First-principles data

## Ta₂V₃Re (R3̄m)
HSE12s results
theoretical band gap: 0.00 eV

## Pb2SiGe2 (Cm)
PBEsol results
elastic Debye temperature: 191.7 K

## ZnAl₂Se₄ (I4̄2m), ε_biax = -1% in the (110) plane
HISS results
theoretical smallest direct gap: 3.514 eV
energy relative to the unstrained cell: 1.694 meV/atom
mean in-plane stress, positive in tension: -1.160 GPa
observed: unstrained ZnAl2Se4 (I-4): band gap = 3.52 eV (13 K, optical energy gap)

## elpasolite Na₂LiAlH₆
SevenNet-l3i5 (machine-learned potential) results
formation energy: -0.21 eV per atom

## Na₂CuAsSe₄ (I4̄2m)
MACE-MPA-0 (machine-learned potential) results
remark: doubtful: the cell is unstable against strain in DFT
shear modulus (Hill average): 7.04 GPa
Young's modulus (Hill average): 19.51 GPa
elastic constant C11: 36.87 GPa
elastic constant C12: 22.96 GPa
elastic constant C13: 23.23 GPa
elastic constant C33: 43.94 GPa

## ordered In₀.₂₅Ga₀.₅Al₀.₂₅P (P4̄2m)
MS2 results
theoretical smallest direct gap: 1.880 eV

## Nb4N5 (I4/m), +1.6% biaxial strain in the (001) plane, other dimensions held
PBEsol results
density of states within about 0.2 eV of the Fermi level: 0.234 states/eV per atom
energy relative to the unstrained cell: 11.62 meV/atom
mean in-plane stress, positive in tension: 10.01 GPa

## Cd2TiO4 (C2/m)
HISS+SOC results
theoretical band gap: 4.34 eV

## In₂TlAl₂Sb₅ (Imm2), under 3 GPa pressure
PBEsol results
theoretical smallest direct gap: 0.216 eV

## tetragonal scheelite BiVO4 (I41/a), +2% uniaxial strain along [001]
r2SCAN+D3(BJ) results
energy relative to the unstrained cell: 1.964 meV/atom
uniaxial stress, positive in tension: 2.475 GPa

## Ag2MnPbSe4 (I-42m)
PET-OMat-S (machine-learned potential) results
remark: without LO-TO splitting
highest zone-center phonon: 243 cm⁻¹

## MgB₂GeN₄ (I4̄2m), under 4 GPa pressure
TM results
volume: 8.3 Å³ per atom

## Al₂Sn₃SiO₁₁ (P1)
HSE06+D3(BJ) results
remark: doubtful: the cell and its end members may not have kept one structure
energy of mixing from Al2Si4O11 and Al2Sn4O11 in the P-1 structure: 216.4 meV/atom

## Ni₅Sn (R32)
r2SCAN results
lowest optical phonon at the zone centre (negative if imaginary): 111.9 cm⁻¹

## HfSi₃C₄ (P4̄m2)
SevenNet-0 (machine-learned potential) results
remark: doubtful: the cell is unstable against strain in DFT
bulk modulus: 203 GPa

## SnGe3SeTe3 (Pm)
r2SCAN+rVV10 results
remark: without LO-TO splitting
highest zone-center phonon: 215 cm⁻¹